First-principles data

| Formula | Symmetry | Case | Functional | Computed direct gap E$_{g}$,dir [eV] | experiment |
|---|---|---|---|---|---|
| WSSe | Pmma | isolated sheet, 2-layer stack | DFT-PBEsol | 1.515 | WSSe (alloy, P63/mmc): optical gap = 1.77 eV (1 layer, micro-photoluminescence peak) |
| LiCaSb | Pnma | (001)-oriented surface, 16.4 Å thick film | DFT-PBEsol | 0.818 | - |